First-principles data

triclinic Mg₂Hf₅O₁₂ in P-1, No. 2 by HSE => calculated band gap 6.33 eV
orthorhombic ThTaN₃ in Pnma, No. 62 by an optimally tuned hybrid (PBE-based) => tuned short-range exact-exchange admixture 13.3 %, quadratic spread of the Wannier function used to tune the functional 2.27 Å²
monoclinic ordered Ga₁.₅Al₀.₅O₃ in Cm, No. 8 by HSE => calculated band gap 4.61 eV; vs measured: Ga1.5Al0.5O3 (alloy, monoclinic beta, C2/m): band gap 5.15 eV (film, XPS energy loss onset)
rhombohedral Bi₄Sb₃Br₂₁ in R-3, No. 148, bismuth-site lead by the study of a defect (r²SCAN+rVV10, against HSE06's band edges, with one trapped carrier's self-interaction removed) => E_f(defect) at EF = (EV + EC)/2 for the most favorable chemical potentials 0.34 eV
CrGeSbO6 in P42nm by r²SCAN+U => largest atomic magnetic moment 2.42 μ_B, magnetization 0.00 T, lowest energy among non-FM spin configurations, referenced to FM -2 meV per magnetic atom
orthorhombic Tl₂Pd₃Se₄ in Fmmm, No. 69 by r²SCAN+rVV10 => calculated density 8.11 g/cc, decomposition energy (negative if stable) 14 meV per atom, E_coh 3.61 eV per atom
cubic Y₃Pd₂₀Ge₆ in Fm-3m, No. 225 by r²SCAN => net magnetization 0.00 Bohr magnetons per atom
orthorhombic BaAcSiO₃N(001) surface in Pnma, No. 62 by r²SCAN => ionization potential 2.85 eV
theta-CuAl₂ in I4/mcm, No. 140 by GGA-PBEsol => net magnetization 0.00 Bohr magnetons per atom
rhombohedral GdMg₇Hg₂₄SbTe₃₁ in R3m, No. 160 by r²SCAN+rVV10 => bulk elastic modulus 38 GPa
triclinic AgAsS₂ in P-1, No. 2 by GGA-PBEsol => V/N 21.6 A^3/atom; vs measured: AgAsS2 (R-3): volume 21.44 Å³/atom (diffraction)
monoclinic SrCa₂Pb₄S₇ in C2/m, No. 12 by r²SCAN+rVV10 => formation energy -1.43 eV per atom